{"compound": "BaNiSi", "space_group": "P21/c, #14", "method": "r2SCAN", "computed band gap E_g [eV]": 0.0}
{"compound": "GeSe (germanium selenide)", "space_group": "Cmcm, #63", "experiment": "GeSe (Pnma): band gap 1.0 eV (single crystal, optical absorption)", "method": "HSE06", "computed band gap E_g [eV]": 0.8}
{"compound": "CsEuAsSe3", "space_group": "P21/c, #14", "method": "HSE06", "computed band gap E_g [eV]": 1.8}
{"compound": "rutile SnO2", "space_group": "P42/mnm", "experiment": "band gap 3.8 eV (rutile, powder, UV-vis-NIR diffuse reflectance)", "method": "HSEsol", "computed band gap E_g [eV]": 3.1}
{"compound": "Bi3(TeO6)(BO3)", "space_group": "P63, #173", "method": "DD-RSH-CAM with spin-orbit coupling", "computed band gap E_g [eV]": 4.4}
{"compound": "Al2SeO6", "space_group": "P42/mnm, #136", "method": "HSEsol", "computed band gap E_g [eV]": 3.9}
{"compound": "Ag2Au5", "space_group": "C2/c", "method": "r2SCAN", "computed band gap E_g [eV]": 0.0}
{"compound": "Mg5Zn2", "space_group": "Ibam, #72", "method": "r2SCAN", "computed band gap E_g [eV]": 0.0}
{"compound": "Ba3SiO5", "space_group": "I4/mcm", "method": "HSE06", "computed band gap E_g [eV]": 5.0}
{"compound": "SrAl2Si2", "space_group": "P-3m1", "method": "HSE06", "computed band gap E_g [eV]": 0.0}
{"compound": "Ge3Te2Se", "space_group": "P-3m1, #164", "method": "HSE06", "computed band gap E_g [eV]": 0.4}
{"compound": "SrZnO2 (strontium zinc oxide)", "space_group": "P3121, #152", "experiment": "SrZnO2 (Pnma): band gap 3.95 eV (nanostructure, optical absorption edge)", "method": "HSE06", "computed band gap E_g [eV]": 3.9}
{"compound": "BiInSeS2", "space_group": "P21/m, #11", "method": "HSE06", "computed band gap E_g [eV]": 1.8}
{"compound": "PbZrO3 (lead zirconate)", "space_group": "R-3, #148", "method": "HSE06", "computed band gap E_g [eV]": 3.9}
{"compound": "Zn2GaPN4", "space_group": "Pmn21, #31", "method": "HSE06", "computed band gap E_g [eV]": 3.7}
{"compound": "Pr2Mo3O12", "space_group": "C2/c, #15", "method": "HSE06", "remark": "4f levels left out", "computed band gap E_g [eV]": 5.2}
{"compound": "NiO", "space_group": "Fm-3m", "experiment": "band gap 4.3 eV (rocksalt (cubic))", "method": "HSE06", "computed band gap E_g [eV]": 4.6}
{"compound": "ZrGe2O6", "space_group": "P-31m", "method": "HSE06", "computed band gap E_g [eV]": 5.3}
{"compound": "Na5P3O10", "space_group": "C2/c", "method": "DD-r2SCANH", "computed band gap E_g [eV]": 9.6}
{"compound": "Zr4Cu4Si4As4H", "space_group": "P4mm, #99", "system": "NM calculation", "method": "r2SCAN", "computed band gap E_g [eV]": 0.0}
{"compound": "InGeSe3", "space_group": "P-31m, #162", "method": "HSE06 with spin-orbit coupling", "computed band gap E_g [eV]": 1.4}
{"compound": "Sc6AsS4", "space_group": "Cmcm, #63", "method": "HSE06", "computed band gap E_g [eV]": 0.0}
{"compound": "CuZn2GaTe4", "space_group": "I-42m, #121", "method": "HSE06", "computed band gap E_g [eV]": 1.8}
{"compound": "SrInP", "space_group": "Pnma, #62", "method": "HSE06", "computed band gap E_g [eV]": 0.0}
{"compound": "RbY3Pt8", "space_group": "R3m", "method": "PBEsol", "computed band gap E_g [eV]": 0.0}
{"compound": "Ho2GaSi", "space_group": "P21/m, #11", "method": "PBEsol", "remark": "4f levels left out", "computed band gap E_g [eV]": 0.0}
{"compound": "VSi31O64", "space_group": "C2, #5", "method": "r2SCAN", "computed band gap E_g [eV]": 0.9}
{"compound": "YIn3S6", "space_group": "P21/m, #11", "system": "start: r²SCAN", "method": "GW (G₀W₀@r2SCAN)", "computed band gap E_g [eV]": 2.2}
{"compound": "NdSb3Se6", "space_group": "P21/m, #11", "system": "start: r²SCAN", "method": "GW (G₀W₀@r2SCAN)", "remark": "4f levels left out", "computed band gap E_g [eV]": 1.2}
{"compound": "Mg3Al2Se6", "space_group": "R-3m, #166", "method": "HSE06", "computed band gap E_g [eV]": 2.2}
{"compound": "Mg4Nb2O9", "space_group": "P-3c1", "method": "DD-RSH-CAM with spin-orbit coupling", "computed band gap E_g [eV]": 6.8}
{"compound": "Na2MgBr4", "space_group": "Cmmm, #65", "method": "HSE06", "computed band gap E_g [eV]": 5.5}